Calculated properties

[r2SCAN meta-GGA] B3AlPSb3 in R3m: atomic volume = 18.8 A^3/atom
[HSE06 hybrid DFT] Ni2SeO in Fmmm: atomic volume = 13.9 A^3/atom
[HSE06 hybrid DFT] MgO: atomic volume = 9.3 A^3/atom [expt.: volume 9.44 Å³/atom (diffraction)]
[r²SCAN+SOC] ZrNbW2N2 in Amm2: atomic volume = 13.5 A^3/atom
[r²SCAN-L] Co2AgSn4 in R-3m: atomic volume = 19.9 A^3/atom
[r2SCAN meta-GGA] CdGaAsSe in R3m: atomic volume = 25.5 A^3/atom
[PET-OMat-S+D3(BJ) (machine-learned potential)] Zn2SnGeN4 in I-4, -0.5% uniaxial strain along [001]: atomic volume = 12.5 A^3/atom
[r2SCAN meta-GGA] TiPt4Al in Cmmm, +2% biaxial strain in the (001) plane: atomic volume = 15.2 A^3/atom
[DFT (PBEsol)] Ga4SnSb2Te in I-42m, at 4 GPa: atomic volume = 27.0 A^3/atom
[HSE06 hybrid DFT] PbS2 in I4/mcm, +3.6% uniaxial strain along [100]: atomic volume = 23.9 A^3/atom
[WC] rhombohedral GeTe: atomic volume = 26.2 A^3/atom [expt.: GeTe (Fm-3m): volume 27.27 Å³/atom (diffraction)]
[PET-OMat-S (machine-learned potential)] MgHf2Au3 in P4/mmm, at 7.5 GPa: atomic volume = 17.9 A^3/atom